{"formula": "Li2Pd2ScZr", "sg": "P4mm", "xc": "DFT-r2SCAN", "remark": "the magnetic order is undecided", "largest atomic magnetic moment [μB]": 0.29, "magnetisation μ_0M [T]": 0.00, "Fermi-level spin polarization magnitude [%]": 0.00, "min(E_non-FM) − E_FM [meV per magnetic atom]": -3.9}
{"formula": "B9Mn8Si2V", "sg": "Cmcm", "xc": "DFT-r2SCAN", "remark": "the magnetic order is undecided", "largest atomic magnetic moment [μB]": 2.28, "magnetisation μ_0M [T]": 0.00, "Fermi-level spin polarization magnitude [%]": 0.00, "min(E_non-FM) − E_FM [meV per magnetic atom]": -16}
{"formula": "In5MgNb6O24", "sg": "P-1", "xc": "DFT-r2SCAN", "remark": "the magnetic order is undecided", "largest atomic magnetic moment [μB]": 0.74, "magnetisation μ_0M [T]": 0.03, "min(E_non-FM) − E_FM [meV per magnetic atom]": 0.0}
{"formula": "Ag11V4O16", "sg": "P1", "xc": "r2SCAN+U", "largest atomic magnetic moment [μB]": 0.06, "magnetisation μ_0M [T]": 0.01, "Fermi-level spin polarization magnitude [%]": 22}
{"formula": "Fe3Pd", "sg": "Pm-3n", "xc": "DFT-r2SCAN", "largest atomic magnetic moment [μB]": 3.03, "magnetisation μ_0M [T]": 2.04, "Fermi-level spin polarization magnitude [%]": 60, "min(E_non-FM) − E_FM [meV per magnetic atom]": 250}
{"formula": "Co4Ga3Sc9", "sg": "P4/mmm", "xc": "DFT-r2SCAN", "largest atomic magnetic moment [μB]": 1.41, "magnetisation μ_0M [T]": 0.00, "Fermi-level spin polarization magnitude [%]": 0.00, "min(E_non-FM) − E_FM [meV per magnetic atom]": -8}
{"formula": "Ba16PtW7O40", "sg": "Cm", "xc": "DFT-HSE06", "remark": "the magnetic order is undecided", "largest atomic magnetic moment [μB]": 0.62, "magnetisation μ_0M [T]": 0.02}
{"formula": "CuFe2O4", "sg": "P4122", "xc": "DFT-r2SCAN", "largest atomic magnetic moment [μB]": 3.74, "magnetisation μ_0M [T]": 0.16, "min(E_non-FM) − E_FM [meV per magnetic atom]": -225, "expt.": "CuFe2O4 (I41/amd): saturation magnetisation = 0.17 T (298 K, slow-cooled)"}
{"formula": "Nd2NiO4", "sg": "Immm", "xc": "r2SCAN+U", "remark": "4f moments left out", "largest atomic magnetic moment [μB]": 1.59, "magnetisation μ_0M [T]": 0.00, "min(E_non-FM) − E_FM [meV per magnetic atom]": -131, "expt.": "Nd2NiO4 (low-temperature tetragonal (LTT) Ruddlesden-Popper, P42/ncm): ordered moment = 3.2 μB (powder, for Nd, 1.5 K, earlier experiment)"}
{"formula": "Au2HfTi", "sg": "P4mm", "xc": "DFT-r2SCAN", "remark": "the magnetic order is undecided", "largest atomic magnetic moment [μB]": 0.49, "magnetisation μ_0M [T]": 0.00, "Fermi-level spin polarization magnitude [%]": 0.00, "min(E_non-FM) − E_FM [meV per magnetic atom]": -3}
{"formula": "V5FeNi2", "sg": "P-4m2", "xc": "DFT-r2SCAN", "largest atomic magnetic moment [μB]": 2.35, "magnetisation μ_0M [T]": 0.00, "Fermi-level spin polarization magnitude [%]": 0.00, "min(E_non-FM) − E_FM [meV per magnetic atom]": -31}
{"formula": "NiPd2", "sg": "C2221", "xc": "DFT-r2SCAN", "largest atomic magnetic moment [μB]": 1.13, "magnetisation μ_0M [T]": 0.43, "Fermi-level spin polarization magnitude [%]": 66, "min(E_non-FM) − E_FM [meV per magnetic atom]": 52}
{"formula": "Ga3Ir3MnPt", "sg": "I41/amd", "xc": "DFT-r2SCAN", "remark": "the magnetic order is undecided", "largest atomic magnetic moment [μB]": 3.87, "magnetisation μ_0M [T]": 0.00, "Fermi-level spin polarization magnitude [%]": 0.00, "min(E_non-FM) − E_FM [meV per magnetic atom]": -45}
{"formula": "Ga16Ni7PtS32", "sg": "C2/m", "xc": "r2SCAN+rVV10", "largest atomic magnetic moment [μB]": 1.41, "magnetisation μ_0M [T]": 0.00, "min(E_non-FM) − E_FM [meV per magnetic atom]": -16}
{"formula": "FeNi12O13", "sg": "R-3", "xc": "r2SCAN+U", "largest atomic magnetic moment [μB]": 3.41, "magnetisation μ_0M [T]": 0.00, "min(E_non-FM) − E_FM [meV per magnetic atom]": -104}
{"formula": "NiRu", "sg": "Pmmn", "xc": "DFT-r2SCAN", "remark": "the magnetic order is undecided", "largest atomic magnetic moment [μB]": 0.34, "magnetisation μ_0M [T]": 0.00, "Fermi-level spin polarization magnitude [%]": 0.00, "min(E_non-FM) − E_FM [meV per magnetic atom]": -2}
{"formula": "W9FeAl", "sg": "Cmmm", "xc": "DFT-r2SCAN", "largest atomic magnetic moment [μB]": 2.49, "magnetisation μ_0M [T]": 0.00, "Fermi-level spin polarization magnitude [%]": 0.00, "min(E_non-FM) − E_FM [meV per magnetic atom]": -87}
{"formula": "B2FeMoO6", "sg": "R-3", "xc": "r2SCAN+U", "largest atomic magnetic moment [μB]": 4.05, "magnetisation μ_0M [T]": 0.24, "min(E_non-FM) − E_FM [meV per magnetic atom]": -100}
{"formula": "Au9Ti24N16", "sg": "Cm", "xc": "DFT-r2SCAN", "remark": "the magnetic order is undecided", "largest atomic magnetic moment [μB]": 1.15, "magnetisation μ_0M [T]": 0.08, "Fermi-level spin polarization magnitude [%]": 9, "min(E_non-FM) − E_FM [meV per magnetic atom]": 0.0}
{"formula": "Gd3LuTi4O14", "sg": "C2", "xc": "DFT-r2SCAN", "remark": "the magnetic order is undecided", "largest atomic magnetic moment [μB]": 6.83, "magnetisation μ_0M [T]": 0.31, "min(E_non-FM) − E_FM [meV per magnetic atom]": -2}
{"formula": "Ni16USi7O32", "sg": "P-43m", "xc": "r2SCAN+U", "remark": "the magnetic order is undecided", "largest atomic magnetic moment [μB]": 1.71, "magnetisation μ_0M [T]": 0.04, "min(E_non-FM) − E_FM [meV per magnetic atom]": -1}
{"formula": "Cu6NbO8", "sg": "I422", "xc": "DFT-r2SCAN", "largest atomic magnetic moment [μB]": 0.45, "magnetisation μ_0M [T]": 0.00, "Fermi-level spin polarization magnitude [%]": 0.00, "min(E_non-FM) − E_FM [meV per magnetic atom]": -40}
{"formula": "BaFe7InS32Sc15", "sg": "Cm", "xc": "DFT-r2SCAN", "largest atomic magnetic moment [μB]": 3.36, "magnetisation μ_0M [T]": 0.04, "min(E_non-FM) − E_FM [meV per magnetic atom]": -12}
{"formula": "Al16In15Sb31TcTe", "sg": "Cm", "xc": "r2SCAN+rVV10", "remark": "the magnetic order is undecided", "largest atomic magnetic moment [μB]": 0.65, "magnetisation μ_0M [T]": 0.01, "min(E_non-FM) − E_FM [meV per magnetic atom]": -1}